First-principles data

cubic PdHg4 intermetallic (Im-3m), spin-unpolarized by r2SCAN+rVV10 => G 31 GPa, elastic modulus (E) 80 GPa
double perovskite Ca2MnReO6 (P21/c) by DFT (r2SCAN) => volume per atom 12 Å³ per atom
MnScF6 (P4/m) by r2SCAN+U => theoretical density 3.02 g/cm3, energy relative to the most stable decomposition products 42 meV atom⁻¹
cubic Dy4Rh7Sn6 intermetallic (Im-3m) by DFT (r2SCAN) => volume per atom 20 Å³ per atom
Hf5NiAu4 (P4/n) by DFT-PBE => E_form -0.5 eV atom⁻¹
Rb3AlF6 (Fm-3m) by DD-r2SCANH with spin-orbit coupling => calculated bandgap energy 12.3 eV
orthorhombic SrCuO2I (Cmcm) by hybrid DFT (HSE06) => net magnetic moment μ 0.0 Bohr magnetons per atom
orthorhombic Sr2AgFeO5 (strontium silver iron oxide) (Ima2) by r2SCAN+U => E_form -2.0 eV atom⁻¹
orthorhombic K2SrMgBi2 intermetallic (Pmc2_1) by r2SCAN+rVV10 => volume per atom 35 Å³ per atom
cubic Fe2Sc3Al3O12 (iron scandium aluminum oxide) (Ia-3d) by r2SCAN+U => calculated direct band gap 3.07 eV
trigonal K2LiCoBr6 (potassium lithium cobalt bromide) (P-3m1) by r2SCAN+rVV10 => theoretical density 3.78 g/cm3, energy relative to the most stable decomposition products 21 meV atom⁻¹, crystal binding energy relative to isolated atoms 3.06 eV atom⁻¹
Mg3As2Cl12 (P3) by r2SCAN+rVV10 => calculated bandgap energy 4.2 eV
cubic LiTl2AlF6 (lithium thallium aluminum fluoride) (Fm-3m) by hybrid DFT (HSE06) => calculated bandgap energy 5.5 eV
tetragonal HgFeOF2 (I4_122) by r2SCAN+U => E_form -1.8 eV atom⁻¹
monoclinic Na3(BF4)I2 (P2_1) by DFT-PBE => volume per atom 22 Å³ per atom
Cs2AgSbBr6 double perovskite (Fm-3m) by r2SCAN+rVV10 => theoretical density 4.69 g/cm3, energy relative to the most stable decomposition products -4 meV atom⁻¹, crystal binding energy relative to isolated atoms 2.88 eV atom⁻¹
rhombohedral KTiO2 (potassium titanium oxide) (R-3m) by r2SCAN+U => volume per atom 13 Å³ per atom
monoclinic BaCo2(PO4)2·H2O (C2) by DFT (r2SCAN) => theoretical density 4.11 g/cm3, energy relative to the most stable decomposition products 10 meV atom⁻¹, crystal binding energy relative to isolated atoms 5.12 eV atom⁻¹
NiGeSe (Pca21) by DFT (r2SCAN) => E_form -0.3 eV atom⁻¹
orthorhombic Sc2Os5B4 (scandium osmium boride) (Pbam) by DFT (r2SCAN) => E_form -0.5 eV atom⁻¹
monoclinic FeP2O7 (P2_1) by r2SCAN+U => calculated bandgap energy 0.4 eV
hexagonal strontium dichloride (P6_3mc) by r2SCAN+rVV10 => E_form -2.8 eV atom⁻¹; vs measured: SrCl2 (Fm-3m): formation enthalpy -828.4 kJ/mol (298 K)
triclinic Y6OsI10 (yttrium osmium iodide) (P-1) by r2SCAN+rVV10 => net magnetic moment μ 0.0 Bohr magnetons per atom
trigonal CoMnPdF6 (cobalt manganese palladium fluoride) (P312) by r2SCAN+U => theoretical density 4.85 g/cm3, energy relative to the most stable decomposition products 32 meV atom⁻¹
tetragonal lithium nickel dioxide (I4_1/amd) by r2SCAN+U+rVV10 => calculated bandgap energy 0.5 eV; vs measured: LiNiO2 (R-3m): band gap 0.4 eV (powder)
orthorhombic FeAlF5 (iron aluminum fluoride) (Immm) by PBEsol+U+V (U and V by linear response) => PBEsol+U+V max. site moment 3.38 μ_B
alpha-tricalcium dinitride by r2SCAN+rVV10 => volume per atom 18 Å³ per atom
hexagonal dirubidium peroxide (P6_3/mmc) by DFT (r2SCAN) => E_form -1.1 eV atom⁻¹; vs measured: Rb2O2 (Immm): formation enthalpy -472 kJ/mol (298 K)
cubic NaCu3Mg4O12 (sodium copper magnesium oxide) (Im-3) by DFT (r2SCAN) => E_form -1.3 eV atom⁻¹
cubic LiLuIn2 intermetallic (Fm-3m) by DFT (r2SCAN) => G 24.6 GPa, elastic modulus (E) 63 GPa
CsLiSe2 (I4/mcm) by DFT (r2SCAN) => net magnetic moment μ 0.0 Bohr magnetons per atom
tetragonal RbPd2As2 (rubidium palladium arsenide) (I4/mmm) by DFT (r2SCAN) => theoretical density 6.15 g/cm3, crystal binding energy relative to isolated atoms 3.42 eV atom⁻¹, Fermi-level density of states 0.48 per eV per atom